{"compound": "ZnAlN", "space_group": "P1", "method": "r2SCAN meta-GGA", "ρ [g/cc]": 4.88, "energy above the convex hull of competing phases [meV atom⁻¹]": 51, "cohesive energy (E_coh) [eV per atom]": 4.32, "density of states at the Fermi energy [per eV per atom]": 0.09}
{"compound": "AgPtAuO₂", "space_group": "Cmc2₁, no. 36", "method": "r2SCAN meta-GGA", "heat of formation [eV per atom]": -0.37}
{"compound": "Fe₂Rh", "space_group": "P-3m1, no. 164", "method": "r2SCAN meta-GGA", "atomic volume [Å^3/atom]": 12.9}
{"compound": "tetragonal scheelite BiVO₄", "method": "r2SCAN meta-GGA", "bulk modulus B [GPa]": 138, "measured": "BiVO4 (C2/c): bulk modulus 150 GPa"}
{"compound": "SrZnSb3", "space_group": "C2/m", "method": "r2SCAN meta-GGA", "ρ [g/cc]": 5.75, "energy above the convex hull of competing phases [meV atom⁻¹]": 144, "cohesive energy (E_coh) [eV per atom]": 2.59, "density of states at the Fermi energy [per eV per atom]": 0.34}
{"compound": "La2SiN2S2", "space_group": "C2/c", "method": "r2SCAN+rVV10", "atomic volume [Å^3/atom]": 20.2}
{"compound": "Hf₃IrC₂", "space_group": "P6₃/mmc, no. 194", "system": "(10-10) surface plane", "method": "r2SCAN meta-GGA", "E_vac − EF [eV]": 3.94}
{"compound": "MnFe₆", "space_group": "P-6m2, no. 187", "method": "r2SCAN meta-GGA", "ρ [g/cc]": 7.45, "energy above the convex hull of competing phases [meV atom⁻¹]": 145, "cohesive energy (E_coh) [eV per atom]": 4.31, "density of states at the Fermi energy [per eV per atom]": 0.48}
{"compound": "LiMn₂O₄", "space_group": "Imma, no. 74", "system": "double counting: following, bands: pbesol, kelvin: 600", "method": "PBEsol+DMFT at 600 K, paramagnetic", "DMFT band gap in the paramagnetic phase [eV]": 1.4, "maximum persistent local moment μ_loc (one Cartesian component, paramagnetic DMFT) [μ_B]": 3.90, "maximum root-mean-square z component of the instantaneous local moment in DMFT [μ_B]": 3.98, "measured": "LiMn2O4 (Fd-3m): band gap 1.2 eV"}
{"compound": "K₄CaCr₃F₁₂", "space_group": "R-3, no. 148", "method": "r2SCAN+rVV10", "max. atomic moment [μ_B]": 3.09, "μ_0M_s [T]": 0.47, "energy of the lowest non-ferromagnetic order relative to the ferromagnetic state [meV per magnetic atom]": 5}
{"compound": "Co4Ni4Zn", "space_group": "I4/mmm", "method": "r2SCAN meta-GGA", "bulk modulus B [GPa]": 199}
{"compound": "VCrRh₂", "space_group": "I4/mmm, no. 139", "method": "r2SCAN meta-GGA", "modulus of rigidity (G) [GPa]": 90, "elastic modulus (E) [GPa]": 235}
{"compound": "ScAlZrSe₅", "space_group": "P-1, no. 2", "method": "r2SCAN+rVV10", "ρ [g/cc]": 4.54, "cohesive energy (E_coh) [eV per atom]": 4.86}
{"compound": "CuNbN₂", "space_group": "R-3m, no. 166", "method": "SCAN", "magnetic moment per atom [μ_B/atom]": 0.00}
{"compound": "Hf₂Te₅", "space_group": "C2/m, no. 12", "method": "r2SCAN+rVV10", "heat of formation [eV per atom]": -0.82}
{"compound": "SrCaCoN₂", "space_group": "C2/m, no. 12", "method": "r2SCAN meta-GGA", "magnetic moment per atom [μ_B/atom]": 0.00}